We ran GGA-PBEsol on TiCrSi<sub>3</sub>C<sub>5</sub> (P3m1, no. 156) and found that its theoretical band gap E<sub>g</sub> is 0.0 eV.

When YTiAg<sub>4</sub> (Cmmm, no. 65) (on the lattice of YScAg4) is calculated with HSE06 hybrid DFT, the theoretical band gap E<sub>g</sub> is 0.0 eV.

We ran HSE06 hybrid DFT on Ti4N2AsSb (P-6m2) and found that its theoretical band gap E<sub>g</sub> is 0.0 eV.

When As<sub>2</sub>SSe<sub>2</sub> (R-3m, no. 166) is calculated with M06-SX, the theoretical band gap E<sub>g</sub> is 1.1 eV. In the lab, As2SSe2 (amorphous) shows an optical gap of 1.62 eV (298 K, glass; edge at 15% transmission, 0.178 cm thick (absorption about 8 cm-1), optical transmission).

We ran HSE06 hybrid DFT on Bi2CeLi3 (P-3m1, no. 164) (biaxial ε∥ = +1.5%, (10-10) plane) and found that its theoretical band gap E<sub>g</sub> is 0.3 eV.

When Sc<sub>4</sub>Zn<sub>3</sub>Mg (R-3m, no. 166) is calculated with revTPSS, the theoretical band gap E<sub>g</sub> is 0.0 eV.

We ran GW (G₀W₀@HSE06) on BeZn3Se4 (Pm) and found that its theoretical band gap E<sub>g</sub> is 3.5 eV.

We ran r2SCAN meta-GGA on MgZn<sub>3</sub>S<sub>4</sub> (Amm2, no. 38) and found that its theoretical band gap E<sub>g</sub> is 3.0 eV. Measurements on Zn0.75Mg0.25S (alloy, P63mc) find a band gap of 3.95 eV (film, 300 K, optical transmission).

We ran HSE06 hybrid DFT on Rh2O3(II)-type indium(III) oxide and found that its theoretical band gap E<sub>g</sub> is 2.5 eV. Experiment gives In2O3 (cubic, Ia-3) a band gap of 2.6 eV (indirect, forbidden).

When Cs<sub>2</sub>CaTe<sub>2</sub> (Ibam, no. 72) is calculated with optB88-vdW, the theoretical band gap E<sub>g</sub> is 2.1 eV.

We ran B1WC on Zn<sub>6</sub>TiO<sub>8</sub> (Fm-3m, no. 225) and found that its theoretical band gap E<sub>g</sub> is 3.0 eV.

When InGaTe<sub>2</sub> (P4/mmm, no. 123) (at 6 GPa) is calculated with GGA-PBEsol, the theoretical band gap E<sub>g</sub> is 0.0 eV.

When Ta<sub>2</sub>CoRu<sub>5</sub> (I4/mmm, no. 139) (at 3 GPa) is calculated with HSE06 hybrid DFT, the theoretical band gap E<sub>g</sub> is 0.0 eV.

We ran M05-2X on CaGa<sub>2</sub>SiN<sub>4</sub> (I-42m, no. 121) and found that its theoretical band gap E<sub>g</sub> is 6.4 eV.

When GaAlBN<sub>3</sub> (Imm2, no. 44) is calculated with HSE06 hybrid DFT, the theoretical band gap E<sub>g</sub> is 4.2 eV.

When HgMg<sub>3</sub>Se<sub>4</sub> (P-43m, no. 215) is calculated with DFT-LDA, the theoretical band gap E<sub>g</sub> is 1.2 eV.